{"compound": "CuGe2SnO5", "space_group": "P3m1", "method": "rev-vdW-DF2", "magnetic moment [μB/atom]": 0.03}
{"compound": "ordered Mg0.25Cd0.5Hg0.25S", "space_group": "Cm, No. 8", "method": "DFT-r2SCAN", "mean distance from the S site to its 4 nearest neighbours [Å]": 2.530}
{"compound": "Co4Ta2O9", "space_group": "P-3c1, No. 165", "method": "PBE+U", "theoretical gap between filled and empty bands at the mesh's k-points, which can be wider than the band gap (0 if under 0.1 eV) [eV]": 2.23}
{"compound": "V3S4", "space_group": "P6_3/m, No. 176", "system": "under uniaxial strain of +1.6% in the [11-20] direction", "method": "DFT-PBE", "volume [Å³/atom]": 16.7, "lab value": "unstrained V3S4 (P63/m): volume = 16.99 Å³/atom (295 K, diffraction)"}
{"compound": "Cd5S2SeTe2", "space_group": "I-4m2", "system": "+2.4% uniaxial strain along [001]", "method": "DFT-PBE", "lattice constant a [Å]": 4.405, "lattice constant c [Å]": 31.83, "density [g/cm³]": 5.165, "mean distance to the nearest neighbour [Å]": 2.690, "shortest distance from Te to its first shell of neighbours [Å]": 2.838, "longest distance from Te to its first shell of neighbours [Å]": 2.840}
{"compound": "HfTiN2", "space_group": "P-6m2", "method": "DFT-PBE", "volume [Å³/atom]": 10.7}
{"compound": "Mo2S2SeTe", "space_group": "P3m1", "method": "PBE+D3(BJ)", "theoretical smallest direct gap [eV]": 0.509}
{"compound": "Zn3SeTe2", "space_group": "I-4m2, No. 119", "method": "DFT (LDA)", "lowest optical phonon at the zone centre (negative if imaginary) [cm⁻¹]": 52.45}
{"compound": "rhombohedral NdOF", "space_group": "R-3m", "system": "-4.5% biaxial strain in the (0001) plane", "method": "DFT-PBEsol", "theoretical band gap [eV]": 0.18}
{"compound": "Hf4Zr3N7", "space_group": "R-3m, No. 166", "system": "uniaxially strained by +1% along [0001], zero transverse strain", "method": "MACE-MPA-0 (machine-learned potential)", "energy relative to the unstrained cell [meV/atom]": 1.424, "uniaxial stress, positive in tension [GPa]": 3.797}
{"compound": "BaAl2", "space_group": "Fd-3m, No. 227", "method": "DFT-r2SCAN", "volume [Å³/atom]": 25.7}
{"compound": "Pd2Au3In2Sn3", "space_group": "P2/m, No. 10", "method": "DFT-PBE", "remark": "doubtful: it includes the strain energy of another functional's geometry", "formation energy [eV/atom]": -0.10}